When SZO (R3m, rhombohedral) is calculated with DFT (PBE), the mean atomic volume is 14.6 Å3/atom. When SrZrO3 (Pnma) is measured, the volume is 13.79 Å³/atom (diffraction). When NbMo2 (P-3m1) is calculated with DFT (PBE), the unit-cell edge length a is 4.515 Å, the c is 2.791 Å, the mass per unit volume is 9.598 g/cc and the mean nearest-neighbour (NN) spacing is 2.763 Å.